First-principles data

| Crystal | Symmetry | System | Method | Remark | Maximum zone-center phonon frequency (no LO-TO splitting) [cm⁻¹] | experiment |
|---|---|---|---|---|---|---|
| SnO | - | 2D sheet | SevenNet-0 (machine-learned potential) | without LO-TO splitting | 388 | - |
| CaCdAsI | P-6m2 | - | GGA-PBE | without LO-TO splitting | 215 | - |
| TiSSe | - | 2D sheet | GGA-PBE | without LO-TO splitting | 359 | - |
| TiSnS4 | Imma | - | MACE-MPA-0 (machine-learned potential) | without LO-TO splitting | 322 | - |
| MoTe2 | - | 2D sheet | Stillinger-Weber (force field) | without LO-TO splitting | 331 | - |
| Ti2CN | P4/mmm | under 6 GPa | GGA-PBEsol | without LO-TO splitting | 627 | - |
| ordered GdGa0.5Al0.5O3 | R-3 | - | GGA-PBE | without LO-TO splitting | 702 | - |
| ordered GaTe0.5Se0.5 | P-6m2 | under 4 GPa | PET-OMat-S+D3(BJ) (machine-learned potential) | without LO-TO splitting | 310 | - |
| ordered TlCl0.5I0.5 | - | 2D sheet, in-plane εxx = εyy = +6% | DFT-LDA | without LO-TO splitting | 173 | - |
| ordered Ta0.6Nb0.4N | Cm | - | MACE-MPA-0 (machine-learned potential) | without LO-TO splitting | 557 | - |
| TiSiO4 | Cmmm | - | GGA-PBEsol | without LO-TO splitting | 849 | - |
| YTaO4 | P-4m2 | - | SevenNet-l3i5 (machine-learned potential) | without LO-TO splitting | 653 | YTaO4 (C2/c): highest zone-centre phonon 825 cm⁻¹ (powder, Raman at room temperature) |